Q: What does MACE-MPA-0 (machine-learned potential) give for tetragonal Ba4HfSnZr2O12 (P4/mmm) (remark: without LO-TO splitting)?
A: The highest zone-center phonon is 757 cm⁻¹.

Task: estimate the DFT (PBEsol) result for PtVGeSi (Pm) (+3% biaxial strain in the (001) plane, other dimensions held).
Answer: theoretical band gap 0.00 eV

Task: estimate the DFT (PBEsol) result for monoclinic Ge4SSeTe2 (Pm) (biaxial ε∥ = -1%, (010) plane).
Answer: volume 23.4 Å³ per atom

Q: What does WC give for orthorhombic Ti2NbN3 (titanium niobium nitride) (Immm)?
A: The density of states within about 0.2 eV of the Fermi level is 0.439 states/eV per atom.

Task: estimate the DFT (PBE) result for Mn2SSe (C222) (+1.12% shear strain between [001] and [100]).
Answer: magnetic moment 0.00 μB per atom

Task: estimate the rev-vdW-DF2 result for monoclinic WSTe (Pm).
Answer: lattice constant a 5.766 Å, lattice constant b 3.347 Å, lattice constant c 13.62 Å, density 8.677 g/cm³, mean distance to the nearest neighbour 2.523 Å and β of the conventional cell 90.03 °

Task: estimate the PET-MAD-S 1.6 (machine-learned potential) result for orthorhombic TiSiO4 (Cmmm) (biaxial ε∥ = +0.5%, (010) plane) (remark: without LO-TO splitting).
Answer: highest zone-center phonon 858 cm⁻¹

Q: What does r2SCAN+rVV10 give for cubic LaCoO3 (Pm-3m) (under 5 GPa pressure) (remark: doubtful)?
A: The largest spin moment on one atom is 1.507 μB.

Q: What does DFT (PBE) give for orthorhombic intermetallic HfZr2Ni3 (Amm2) (uniaxially strained by +3.6% along [100])?
A: The lattice constant a is 12.65 Å, the lattice constant b is 3.235 Å, the lattice constant c is 9.808 Å, the density is 8.885 g/cm³, the mean distance to the nearest neighbour is 2.684 Å and the shortest distance from Zr to its first shell of neighbours is 2.706 Å.

Q: What does DFT (PBEsol) give for monoclinic TaNbO5 (tantalum niobium oxide) (P2/m) (biaxial ε∥ = -0.5%, (100) plane) (remark: doubtful)?
A: The electron effective mass is 0.71 electron masses.

Task: estimate the DFT (PBEsol) result for orthorhombic MgFeF4 (magnesium iron fluoride) (Cmmm) (uniaxially strained by -0.75% along [001]).
Answer: lattice constant a 6.706 Å, lattice constant b 6.862 Å, lattice constant c 3.003 Å, density 3.752 g/cm³, mean distance to the nearest neighbour 1.997 Å and shortest distance from Fe to its first shell of neighbours 2.045 Å

Task: estimate the DFT-LDA result for trigonal HfZrAlN3 (hafnium zirconium aluminum nitride) (P3m1).
Answer: density of states within about 0.2 eV of the Fermi level 0.154 states/eV per atom

Task: estimate the rev-vdW-DF2 result for monoclinic WMoSe2Te2 (Cm) (uniaxially strained by +2.4% along [010]).
Answer: volume 23.4 Å³ per atom

Q: What does DFT-LDA give for trigonal Tl2BiAsSnS6 (P3)?
A: The lattice constant a is 6.619 Å, the lattice constant c is 7.248 Å, the density is 6.060 g/cm³ and the mean distance to the nearest neighbour is 2.559 Å.

Q: What does PET-OMat-S (machine-learned potential) give for A15 Mo3Ga (Pm-3n) (-1.5% uniaxial strain along [001])?
A: The energy relative to the unstrained cell is 3.977 meV/atom and the uniaxial stress, positive in tension is -5.671 GPa.

Q: What does MACE-MPA-0 (machine-learned potential) give for hexagonal Ti5Ge3 (titanium germanide) (P63/mcm) (biaxial ε∥ = +1%, (0001) plane)?
A: The energy relative to the unstrained cell is 3.171 meV/atom and the mean in-plane stress, positive in tension is 3.111 GPa.

Task: estimate the WC result for cubic Li2ZnGe (lithium zinc germanide) (F-43m) (remark: doubtful).
Answer: density of states within about 0.2 eV of the Fermi level 0.040 states/eV per atom

Q: What does DFT (PBE) give for orthorhombic GdScO3 (gadolinium scandium oxide) (Pmm2)?
A: The volume is 14.5 Å³ per atom.
As measured, GdScO3 (Pnma) has a volume of 12.47 Å³/atom (diffraction).

Task: estimate the rSCAN result for tetragonal NaLaTi2O6 (sodium lanthanum titanium oxide) (I-42m) (biaxial ε∥ = +2.4%, (100) plane).
Answer: theoretical smallest direct gap 2.236 eV

Task: estimate the DFT (PBEsol) result for KLaF4 (P-6m2).
Answer: density 5.167 g/cm³, mean distance to the nearest neighbour 2.395 Å, lattice constant a 4.154 Å, lattice constant c 5.462 Å and mean distance from the K site to its 3 nearest neighbours 2.398 Å

Q: What does DFT (r2SCAN) give for cubic ZrTaF6 (zirconium tantalum fluoride) (Fm-3m)?
A: The density of states within about 0.2 eV of the Fermi level is 0.853 states/eV per atom, the elastic constant C11 is 270.9 GPa, the elastic constant C12 is 22.81 GPa and the elastic constant C44 is -7.25 GPa.

Task: estimate the DFT-LDA result for monoclinic CoNiSi4 (cobalt nickel silicide) (C2/m) (biaxial ε∥ = +3%, (001) plane).
Answer: lattice constant a 12.82 Å, lattice constant b 3.863 Å, lattice constant c 6.357 Å, density 4.956 g/cm³, mean distance to the nearest neighbour 2.301 Å and shortest distance from Co to its first shell of neighbours 2.277 Å

Q: What does PET-OMat-S (machine-learned potential) give for fluorite-type AuAl2?
A: The shear modulus (Hill average) is 3.28 GPa, the Young's modulus (Hill average) is 9.72 GPa, the elastic constant C11 is 80.36 GPa, the elastic constant C12 is 78.44 GPa, the elastic constant C44 is 6.99 GPa and the Poisson's ratio (Hill average) is 0.479.

Task: estimate the DFT (r2SCAN) result for NaCl-type InSb.
Answer: volume 28.0 Å³ per atom
In the lab, InSb (F-43m) shows a volume of 34.12 Å³/atom (diffraction).